Q: What does vdW-DF3-opt1 give for PtAuF6 [R-3] (at 4 GPa)?
A: The calculated E_g is 0.00 eV.

Q: What does HSE06 give for Mg3S4Zn [P-43m]?
A: The calculated E_g is 4.09 eV.

Task: estimate the M08-SO result for AlAuO2 [Pna21].
Answer: calculated E_g 5.90 eV

Task: estimate the HSEsol result for NaAlGeSe4 [I-4] (on the lattice of AgAlGeSe4).
Answer: calculated E_g 2.69 eV

Q: What does M06-SX give for SbI2 [C2/m]?
A: The calculated E_g is 1.27 eV.

Q: What does HSE06+D3(BJ) give for Cl2FOP [P21/c]?
A: The calculated E_g is 7.00 eV.

Q: What does M11 give for Ga2GeN4Zn [I-42m]?
A: The calculated E_g is 8.46 eV.
As measured, Ga2GeN4Zn (alloy, P63mc) has a band gap of 3.02 eV.

Task: estimate the HSE12s+SOC result for Nb2SnSe6 [C2/m].
Answer: calculated E_g 0.00 eV

Task: estimate the evGW0@r2SCAN result for CO2 phase I.
Answer: calculated E_g 11.26 eV

Task: estimate the PBEsol+D3(BJ) result for Al2S2SeTeZn [P1] (at the lattice parameters of ZnGa2S2TeSe).
Answer: calculated E_g 1.97 eV

Q: What does HSE12s give for HfFe6Ge4Si2 [P6/mmm]?
A: The calculated E_g is 0.00 eV.

Q: What does HSE06 give for Co2O6Sc [P-31m] (at the lattice parameters of Co2BiO6)?
A: The calculated E_g is 0.00 eV.

Q: What does GW (G₀W₀@r2SCAN) give for AlF6NiTl [P312] ((0001) biaxial strain, ε = +1.2%) (remark: doubtful: the step to a band edge, which was taken from another method's bands, may not hold here)?
A: The calculated E_g is 7.67 eV.

Task: estimate the HSE06+D3 result for TiZr3SSe7 [P3m1] (+2.4% biaxial strain in the (0001) plane).
Answer: calculated E_g 0.90 eV

Q: What does LDA give for MnAu9Pt2 [P4/mmm]?
A: The calculated E_g is 0.00 eV.

Q: What does HSE06 give for CrIn2S2Se2 [Imma] (AFM, alternating (110) planes)?
A: The calculated E_g is 0.00 eV.

Task: estimate the PBEsol+DMFT result for CaNiO3Pt3S5 [Cm] (remark: not the ground state).
Answer: calculated E_g 0.61 eV

Q: What does AM05 give for Pb2SnS2Te [P3m1]?
A: The calculated E_g is 0.24 eV.

Task: estimate the mBJ result for coesite (O2Si) (uniaxial [001] strain of -1.6%) (remark: doubtful: a label or description may not fit the structure that was computed).
Answer: calculated E_g 8.12 eV
As measured, unstrained O2Si (amorphous, fused silica) has a band gap of 9.0 eV (298 K).

Task: estimate the GW (G₀W₀@PBEsol) result for C7H4BrNS [P21].
Answer: calculated E_g 4.57 eV

Q: What does HSE06 give for CdPb4Se5 [I4/mmm]?
A: The calculated E_g is 0.83 eV.

Q: What does HSE06 give for BaS6Ta2 [C2/m] ((100) biaxial strain, ε = +2%)?
A: The calculated E_g is 1.96 eV.

Q: What does DD-r2SCANH give for spinel CdIn2O4 (pressure: 8 GPa)?
A: The calculated E_g is 3.45 eV.

Q: What does TM give for AsInNa [C2/m] ((001) biaxial strain, ε = -0.5%)?
A: The calculated E_g is 0.00 eV.

Task: estimate the r²SCAN result for AuCo7 [Fm-3m] (at the lattice parameters of Co7Cu).
Answer: calculated E_g 0.00 eV

Task: estimate the HSE06 result for Mo4Ti3 [I4/mmm] (pressure: 2.5 GPa).
Answer: calculated E_g 0.00 eV

Q: What does GW (G₀W₀@PBE) give for C7H9NO2S [P1]?
A: The calculated E_g is 6.50 eV.

Task: estimate the HISS result for Ge3Ta5Ti [R3] ((0001) biaxial strain, ε = -0.8%).
Answer: calculated E_g 0.00 eV

Q: What does HSE06+D3(BJ) give for GeP [P-3m1]?
A: The calculated E_g is 0.00 eV.
As measured, GeP (C2/m) has a band gap of 0.9 eV.

Task: estimate the GGA-PBEsol result for KMnSb [P4/nmm].
Answer: calculated E_g 0.59 eV

Task: estimate the optPBE-vdW result for Li2Rh3 [R-3m] (at the lattice parameters of Rh3Ni2).
Answer: calculated E_g 0.00 eV

Q: What does AM05 give for Pb3CdTe4 [R-3m]?
A: The calculated E_g is 0.42 eV.